Simulation summary

1. Ru2MnAs [Fm-3m, no. 225], neutral ruthenium vacancy defect (Vac_Ru), 32-site supercell, all Δμ = 0 relative to the elemental phases: DFT (PBEsol) ΔEf 0.07 eV
2. lead(II) telluride [P63/mmc, no. 194]: r2SCAN meta-GGA average volume per atom 35.5 Å³ per atom [experiment: PbTe (Fm-3m): volume 33.90 Å³/atom (diffraction)]